Computed values

With SevenNet-0 (machine-learned potential), we obtain for Sn₂Ag₂Ni₃Pd in Pm (remark: without LO-TO splitting) a highest zone-center phonon frequency of 208 cm⁻¹.
With SevenNet-l3i5 (machine-learned potential), we obtain for NbTa₂P₃ in P6̄2m (remark: without LO-TO splitting) a highest zone-center phonon frequency of 362 cm⁻¹.
Calculations on SnNiCe in Pnma (started as Pna21) with DFT-LDA (remark: doubtful: it includes the strain energy of another functional's geometry) yield an energy relative to the P63/mmc structure of -71.03 meV/atom.
Calculations on K2OsH5Br in I4mm with DFT (PBE) (remark: not the ground state) yield a largest spin moment on one atom of 1.077 μB.
With r2SCAN meta-GGA, we obtain for NbTaCN in P4/mmm (+1.5% uniaxial strain along [001]) a mean transverse strain of -0.257 %.
Calculations on NbC (niobium(IV) carbide) in P6̄m2 with DFT (PBE) yield a lowest optical phonon at the zone centre (negative if imaginary) of 477.4 cm⁻¹.
With DFT (PBE), we obtain for zinc-blende tungsten mononitride a volume of 12.5 Å³ per atom. Measurements on WN (P-6m2) find a volume of 10.23 Å³/atom (diffraction).
With PBEsol+D3(BJ), we obtain for KI (potassium iodide) in Fm3̄m a volume of 39.9 Å³ per atom. In experiments on it, the volume is 43.78 Å³/atom (diffraction).